First-principles data

RhCoTa (space group C2/m), (001) biaxial strain, ε = -1.5% by PET-OMat-S (machine-learned potential) => E_strain 8.436 meV atom⁻¹, average of the two in-plane principal stresses (tension taken as positive) -6.472 GPa
ZnSbAs2 (space group Cm) by HSE (remark: doubtful: it includes the strain energy of another functional's geometry) => formation energy per atom 0.03 eV/atom
Zn2HgMg2Te5 (space group R3m) by r²SCAN (remark: doubtful) => κ_L,c(300 K) 0.892 W/m-K
AuAgRh2Hf8 (space group I4/mmm) by HISS => DOS within ~0.4 eV of E_F 0.409 states/eV per atom
NbLaBa2O6 (space group C2/m), +2% [100] uniaxial strain by PET-MAD-S 1.6 (machine-learned potential) => volume per atom 16.3 Å³ per atom; vs experiment: unstrained NbLaBa2O6 (C2/m): volume 15.61 Å³/atom (300 K, diffraction)
HgCd2SeTe2 (space group Imm2) by GGA-PBEsol => bulk modulus B_0 44 GPa
ZnSr3O4 (space group Cmmm) by rigid-ion Morse (force field) (remark: doubtful: it relaxed to a cell whose proportions differ from the given one's by over 8%) => bulk modulus B_0 73 GPa
SnPb3SeTe3 (space group P4/mmm) by PET-OMAD-S (machine-learned potential) => minimum optical phonon frequency ω_min at the Γ point (imaginary modes negative) -27.28 cm⁻¹
RuNiZr4 (space group I422) by r²SCAN+rVV10 => formation energy per atom -0.34 eV/atom
Ru2CaSb2 (space group I4/mmm) by WC => formation energy per atom -0.29 eV/atom
fluorite-type nickel disilicide by r²SCAN+rVV10 => volume per atom 12.9 Å³ per atom; vs experiment: volume 13.17 Å³/atom (diffraction)
PbMgCa (space group Pnma) by PET-OMAD-S (machine-learned potential) (remark: without LO-TO splitting) => highest Γ-point phonon frequency 226 cm⁻¹
InSrGeH (space group P3m1) by HISS => electron effective mass 0.25 m0
Ta2W2Nb (space group C2/m) by PET-MAD-S 1.6 (machine-learned potential) (remark: without LO-TO splitting) => highest Γ-point phonon frequency 171 cm⁻¹
Zr2SSeTe2 (space group P3m1) by rVV10 => DOS within ~0.2 eV of E_F 0.218 states/eV per atom
Hg4S3Te (space group Cm) by r²SCAN => calculated density 7.569 g/cm^3, mean nearest-neighbour distance 2.578 angstrom, lattice constant a 15.89 angstrom, b-axis length 4.309 angstrom, unit-cell parameter c 7.395 angstrom, lattice parameter β (conventional cell) 117.2 deg
wurtzite InP (space group P63mc) by evGW0@PBEsol => calculated minimum vertical band gap 1.240 eV; vs experiment: InP (P63mc): band gap 1.42 eV (nanostructure, 300 K, photoluminescence)
C11b Cr2Al (space group I4/mmm), -0.8% biaxial strain in the (110) plane by MACE-MPA-0 (machine-learned potential) => minimum optical phonon frequency ω_min at the Γ point (imaginary modes negative) 174.5 cm⁻¹
TiZrBa2S6 (space group Fm-3m) by PBE0 => calculated minimum vertical band gap 1.399 eV
Ru2ZrSi (space group Fm-3m), -3% [001] uniaxial strain by r²SCAN => calculated density 9.183 g/cm^3, mean nearest-neighbour distance 2.664 angstrom, minimum first-shell coordination distance d_min of Ru 2.664 angstrom, maximum first-shell bond length around ruthenium 2.664 angstrom, mean lateral strain ε_lat 0.767 %
In6Pt (space group P4/mmm) by HISS+SOC (remark: doubtful) => DOS within ~0.2 eV of E_F 0.397 states/eV per atom
Al2Ag2La (space group I4/mmm), +1% [110] uniaxial strain by GGA-PBEsol (remark: without LO-TO splitting) => highest Γ-point phonon frequency 345 cm⁻¹
CsCl-type InRh (space group Pm-3m), (001) biaxial strain, ε = -2% by HSE => volume per atom 16.4 Å³ per atom; vs experiment: unstrained InRh (Pm-3m): volume 16.32 Å³/atom (diffraction)
lutetium titanate (space group C2/m) by SevenNet-0+D3(BJ) (machine-learned potential) => volume per atom 14.1 Å³ per atom
Cr2MnSe4 (space group P-1) by AM05 => magnetization M 0.00 Bohr magnetons per atom
Li2CdSnS3Se (space group Cm) by evGW0@r²SCAN => calculated band gap 3.34 eV
MoVN (space group P31m) by GGA-PBEsol => formation energy per atom -0.78 eV/atom
Ge5Sn (space group P-3m1) by GGA-PBEsol (remark: metallic, and in good metals electrons carry most of the heat; the lattice part leaves out scattering by electrons, so may be too high) => minimum optical phonon frequency ω_min at the Γ point (imaginary modes negative) 32.61 cm⁻¹, Tr(κ_L)/3 at room temperature 18.72 W/m-K, lattice thermal conductivity perpendicular to the c axis at room temperature 21.70 W/m-K, directionally averaged lattice thermal conductivity at room temperature without isotope scattering 20.30 W/m-K
InCu2Rh (space group P4/mmm), +2.4% [001] uniaxial strain by DFT-LDA => volume per atom 13.7 Å³ per atom
Y6AlGaSe4 (space group C2/m), +1% biaxial strain in the (001) plane by r²SCAN => minimum optical phonon frequency ω_min at the Γ point (imaginary modes negative) 84.79 cm⁻¹
AlB2N3 (space group Cm), pressurized to 5 GPa by mTASK => calculated band gap 4.39 eV
BiMgRaH (space group P3m1) by PBEsol+SOC => calculated minimum vertical band gap 1.103 eV